Volume, by material and method

CsAu(IO3)4 (C2)
- calculated, GGA-PBEsol: 17.03 Å³/atom
- calculated, r²SCAN: 17.6 Å³/atom
- expt.: 17.16 Å³/atom (293 K, diffraction)

Ho4Ni2InGe4 (C2/m)
- calculated, GGA-PBE: 19.76 Å³/atom
- calculated, r²SCAN: 19.38 Å³/atom
- expt.: 19.50 Å³/atom (293 K, diffraction)

KZn4(PO4)3 (Pccn)
- calculated, r²SCAN: 13.57 Å³/atom
- expt.: 13.64 Å³/atom (diffraction)

Na2TeO4 (Pbcn)
- calculated, the RPA on the volume (on PBEsol's orbitals): 13.05 Å³/atom
- calculated, HSE: 13.05 Å³/atom
- calculated, r²SCAN: 12.98 Å³/atom
- expt.: 13.22 Å³/atom (diffraction)